Computed values

CuZn3O4 (space group P3m1) / GGA-PBE / net magnetic moment μ: 0.05 μB per atom
monoclinic Ni2CoPtSi4 (space group Pm), -0.8% uniaxial strain parallel to [010] / GFN1-xTB (tight binding) (remark: doubtful: it relaxed to a cell whose proportions differ from the given one's by over 8%) / mean atomic volume: 13.9 Å³ per atom
trigonal HfTlCsF6 (space group P3m1) / PET-MAD-S 1.6 (machine-learned potential) / ΔEf: -3.46 eV atom⁻¹
tetragonal SnZrBa2O6 (space group P4/mmm) / MACE-MPA-0 (machine-learned potential) / bulk modulus: 138 GPa
cubic NbKO3 (space group Pm-3m), -1.2% uniaxial strain parallel to [111] / DFT-LDA (remark: without LO-TO splitting) / highest-frequency Γ mode without LO–TO splitting: 537 cm⁻¹ [experiment: unstrained NbKO3 (cubic, Pm-3m): highest zone-centre phonon 815 cm⁻¹ (1180 K, LO3 mode, IR reflectance)]
tetragonal ordered Cd0.2Zn0.8Se (space group I-4m2), (100) biaxial strain, ε∥ = -3%, ε⊥ = 0 / PBE+D3 / hole eff. mass (directional harmonic avg.): 0.236 m0 / elastic strain energy: 20.53 meV atom⁻¹ / average in-plane normal stress (+ tensile, − compressive): -4.848 GPa
trigonal ScAgO2 (space group P3m1) / GGA-PBE (remark: doubtful) / hole eff. mass (directional harmonic avg.): 2.879 m0
α-cristobalite-like CO2, (001) biaxial strain, ε∥ = -3.6%, ε⊥ = 0 / HSE06@PBE / calculated minimum direct band gap: 9.263 eV
SnNbTe4 (space group P-6m2), at 4 GPa / DFT-LDA / mean atomic volume: 25.7 Å³ per atom
monoclinic GeSi2N4 (space group Pm), +0.8% uniaxial strain parallel to [001] / GGA-PBEsol / electron band mass: 0.42 m0
monoclinic VBiS4 (space group P2/m), +2% equibiaxial strain in (100) / DFT-LDA / net magnetic moment μ: 0.00 μB per atom
orthorhombic CuScKO3 (space group Imm2) / GGA-PBE / density of states N(E) averaged over approximately EF ± 0.2 eV: 0.177 states/eV per atom
monoclinic ordered In0.5Ga1.5O3 (space group Cm), (001) biaxial strain, ε∥ = +4.5%, ε⊥ = 0 / HSE06@PBE / calculated minimum direct band gap: 2.520 eV [experiment: In0.5Ga1.5O3 (alloy, monoclinic beta-Ga2O3 type (dominant), C2/m): band gap 4.55 eV (film)]
cubic WZn6O8 (space group Fm-3m), at 6 GPa / HSE03 / calculated bandgap: 0.00 eV
tetragonal Ti2Sc3N3O4 (space group I-4m2) / r²SCAN / density: 4.100 g/cm3 / nearest-neighbor distance averaged over all atoms: 1.984 angstrom / a-axis lattice constant: 3.799 angstrom / lattice parameter c: 18.90 angstrom / avg. NN distance at the Ti site (5 neighbors): 1.923 angstrom
tetragonal SnZnLa6C2 (space group P4/mmm), constrained to the La6ZnGeC2 lattice / revPBE / density of states N(E) averaged over approximately EF ± 0.2 eV: 0.885 states/eV per atom
orthorhombic ordered FeSe0.5Te0.5 (space group Pmmn) / GGA-PBEsol / mean atomic volume: 16.0 Å³ per atom
rhombohedral ordered Ga0.5Al0.5N (space group R3m) / GGA-PBEsol / calculated bandgap: 2.67 eV
hexagonal MoReTe4 (space group P-6m2) / rev-vdW-DF2 / mean atomic volume: 25.5 Å³ per atom
wurtzite GaAs, -0.75% uniaxial strain parallel to [11-20] / r²SCAN / lowest zone-center optical phonon frequency (negative if imaginary): 59.97 cm⁻¹
rhombohedral Nb2Hf3C5 (space group R-3m), at 10 GPa / LAK / density of states N(E) averaged over approximately EF ± 0.2 eV: 0.258 states/eV per atom
rhombohedral BiRbO2 (space group R-3m) / WC / ΔEf: -1.39 eV atom⁻¹
anti-Ruddlesden-Popper Ca4Sb2O (space group I4/mmm), (001) biaxial strain, ε∥ = +1.6%, ε⊥ = 0 / GGA-PBEsol / lowest zone-center optical phonon frequency (negative if imaginary): 76.39 cm⁻¹
monoclinic ZrWS2Se2 (space group Pm) / GFN1-xTB (tight binding) (remark: doubtful: it relaxed to a cell whose proportions differ from the given one's by over 8%) / mean atomic volume: 20.0 Å³ per atom